Crystal & Symmetry & Theory & Volume [A^3/atom] & measured \\
\hline
Th2PuO6 & #164 & r2SCAN & 14.2 & - \\
Sm2Zn(SO4)2(TeO3)2 & #2 & r2SCAN & 14.1 & - \\
Sr2Ir3ZnSi4 & #115 & r2SCAN & 17.9 & - \\
LaRuSn & #62 & r2SCAN & 23.2 & - \\
BaTaS3 & #221 & r2SCAN & 23.0 & BaTaS3 (P63/mmc): volume = 23.31 Å³/atom (diffraction) \\
RbTiF4 & #127 & r2SCAN+U & 16.1 & - \\
ZrTi2 & #63 & r2SCAN & 19.4 & - \\
Sc4AuZnGa2 & R-3m & r2SCAN & 18.9 & - \\
Zn4O(AsO4)2 & #14 & r2SCAN & 11.9 & volume = 11.88 Å³/atom (diffraction) \\
AgAlMo2O8 & #15 & r2SCAN & 14.1 & - \\
RaBiO3 & #12 & r2SCAN & 17.1 & - \\
Ca2AgZn2 & C2/c & r2SCAN & 23.0 & - \\
Mg3Zn2In2 & #12 & r2SCAN & 20.8 & - \\
CH10BN3 & #141 & r2SCAN+rVV10 & 8.4 & volume = 9.17 Å³/atom (296 K, diffraction) \\
Rb2TeO4 & Ama2 & r2SCAN & 22.1 & - \\
KYMo2O8 & #164 & r2SCAN & 18.8 & - \\
BaPt2Zn3 & C2/m & r2SCAN & 20.5 & - \\
CrNi3Pt4 & I4/mmm & r2SCAN & 13.4 & - \\
MnFe2Zn & #123 & r2SCAN & 12.9 & - \\
Y4Au3Ga & #25 & r2SCAN & 23.8 & - \\
Sc5Ru4Cd & #123 & r2SCAN & 17.4 & - \\
PdAg2 & #139 & r2SCAN & 16.4 & - \\
ScAg6Zn5 & #65 & r2SCAN & 16.2 & - \\
Cs3Pb2CeSe6 & #12 & r2SCAN+rVV10 & 34.1 & - \\
Pu2Br4Cl & #166 & r2SCAN+rVV10 & 31.6 & - \\
Rb2KBi2Cl9 & #150 & r2SCAN+rVV10 & 32.1 & - \\
Sr2ZnScO5 & Cmc21 & r2SCAN & 13.3 & - \\
(NH4)4P4S8·2H2O & #55 & r2SCAN+rVV10 & 13.0 & volume = 13.23 Å³/atom (diffraction) \\
Tb3FeGaS7 & #173 & r2SCAN & 20.6 & volume = 20.47 Å³/atom (173 K, diffraction) \\
Sr2Mg12Sn7 & #147 & r2SCAN & 25.8 & - \\
MgTaB4 & #191 & r2SCAN & 9.3 & - \\
LiBaPuS3 & #11 & r2SCAN+rVV10 & 25.4 & - \\